Computed values

With MACE-MPA-0 (machine-learned potential), we obtain for ilmenite-type LiNbO3 (R-3) an average volume per atom of 11.7 Å^3/atom. In experiments on it, the volume is 11.26 Å³/atom (diffraction).

Calculations on dithallium pentasulfide (C2/m) with PET-MAD-S 1.6 (machine-learned potential) yield a Voigt–Reuss–Hill shear modulus of 8.89 GPa, a VRH Young's modulus of 23.76 GPa, a Voigt-Reuss-Hill Poisson ratio ν_VRH of 0.336, a vL (polycrystal) of 2.578 km/s, a transverse elastic wave velocity in the polycrystal of 1.281 km/s and a Debye temperature from elastic constants of 146.5 K.

Calculations on C₅H₄O₃ (P2₁/c) (external pressure of 6 GPa) with vdW-DF2 yield a direction-averaged hole mass mh (harmonic mean) of 3.458 m0.

Calculations on Ba2CaMnO6 (Fm-3m) with LAK yield an electronic density of states near the Fermi level (within about 0.2 eV) of 1.297 states/eV per atom, a degree of spin polarisation around EF of 33.65 % and a largest on-site spin moment of 2.382 μ_B.

With HSE06, we obtain for CoPd3 (Cmmm) a calculated E_gap of 0.00 eV.

With HSE06+D3, we obtain for HfSn2Se6 (R-3) (+2% biaxial strain in the (0001) plane, other dimensions held) a mean nearest-neighbour distance of 2.710 Å, a smallest first-neighbour distance of tin of 2.714 Å and a distance from Sn to its farthest first-shell neighbor of 2.715 Å.

Calculations on Al₃GaP₄S₁₂Se₄ (P1) (-0.5% biaxial strain parallel to (001)) with PBEsol yield an average volume per atom of 22.7 Å^3/atom.

With LAK, we obtain for V₅CoSi₂ (P4̄m2) (remark: doubtful: it includes the strain energy of another functional's geometry) a heat of formation of -0.41 eV atom⁻¹.